With r2SCAN, we obtain for Ti [Im-3m] a volume of 17.2 Å³ per atom. In experiments on it, the volume is 17.68 Å³/atom (298 K, diffraction). With PBEsol, we obtain for HfWTi2O8 [Cmmm] (ε_[100] = -3%, uniaxial) (remark: doubtful) a volume of 10.9 Å³ per atom.